[r2SCAN meta-GGA] BaLa2ZnS5 in I4/mcm, tetragonal: wave-like tunneling fraction of the lattice thermal conductivity at 300 K from the Boltzmann transport equation with r2SCAN = 18 %, ratio of the largest to the smallest principal lattice thermal conductivity at 300 K calculated with r2SCAN = 1.0, κ_lat along the lowest-conductivity axis (T = 300 K, r²SCAN) = 1.38 W/(m K), r2SCAN average phonon linewidth-to-frequency ratio at 300 K = 3.4 %, phonon thermal conductivity κph in the direction where it is highest, from the Boltzmann equation with r2SCAN at 300 K = 1.40 W/(m K), phonon mean free path at which the normalized cumulative κL reaches 0.5 (BTE with r2SCAN, T = 300 K) = 18.2 nm
[r²SCAN+rVV10] CaAu4Cd2 in I4/mmm: formation energy = -0.47 eV per atom
[r²SCAN+rVV10] RbB2F7 in Imm2, orthorhombic (remark: without LO-TO splitting): ω_max(Γ) = 1235 1/cm
[r2SCAN meta-GGA] hexagonal BiPO4 in P3121, trigonal: computed bandgap = 4.94 eV; vs expt.: BiPO4 (P21/c): band gap 4.49 eV (powder, diffuse reflectance)
[DD-r²SCANH with spin-orbit coupling] Ag2ZrCl6 in P-31m, trigonal: computed bandgap = 4.45 eV
[HSE06 hybrid DFT] Sr(N3)2 in I4/mcm, tetragonal: computed bandgap = 4.16 eV
[r²SCAN+rVV10] CsHgCl3 in Pmm2: pressure derivative of the average refractive index (dn/dP) = 43.93 10⁻³ per GPa, maximum stress-optic coefficient = 46.7 per TPa, max. AOFM for longitudinal acoustic waves = 108.18 10⁻¹⁵ s³/kg, highest value of the Brillouin figure n⁷p²/(ρv) = 1044.3 10⁻⁹ m² s/kg
[DFT (PBEsol)] CsV3O6(SeO3)(TeO3) in P63: V/N = 14.2 Å3/atom
[r²SCAN+rVV10] Sn2SeS in Pmn21, orthorhombic: computed Kane parameter Ep for the transition across the lowest direct bandgap = 2.39 eV
[r²SCAN+rVV10 with independent particles and HSE06's gap, at long wavelengths] SbPSe3 in R3m: zero-frequency birefringence at the independent-particle level = 0.793, index of refraction n(λ → ∞) at the independent-particle level = 5.59
[HSE06 hybrid DFT] LiCu3O2 in Pccm, orthorhombic: computed minimum direct band gap = 2.27 eV, ρ_calc = 5.60 g/cm³, E_hull (compound itself excluded from the hull) = 19 meV per atom
[r²SCAN+rVV10] TeO2 in P212121, orthorhombic: computed minimum direct band gap = 3.59 eV; vs expt.: TeO2 (alpha-TeO2 (paratellurite), P41212): smallest direct gap 3.79 eV (powder, diffuse reflectance spectroscopy)
[r2SCAN meta-GGA] Ba2PdO3 in Immm: computed Kane parameter Ep for the transition across the lowest direct bandgap = 0.00 eV, computed absorption onset relative to the band gap = 1.59 eV
[r²SCAN+rVV10] RbCuO in Cmcm, orthorhombic: pressure derivative of the average refractive index (dn/dP) = 28.00 10⁻³ per GPa, maximum stress-optic coefficient = 60.52 per TPa, max. AOFM for longitudinal acoustic waves = 202.1 10⁻¹⁵ s³/kg
[BEEF-vdW] CsLiTeO3 in R3m: formation energy = -1.59 eV per atom
[r2SCAN meta-GGA] Cs3SbBr6 in Fm-3m, element: Sb: range of ¹²¹Sb isomer shifts across sites = 0.00 mm/s, ¹²¹Sb quadrupole coupling constant = 0.00 mm/s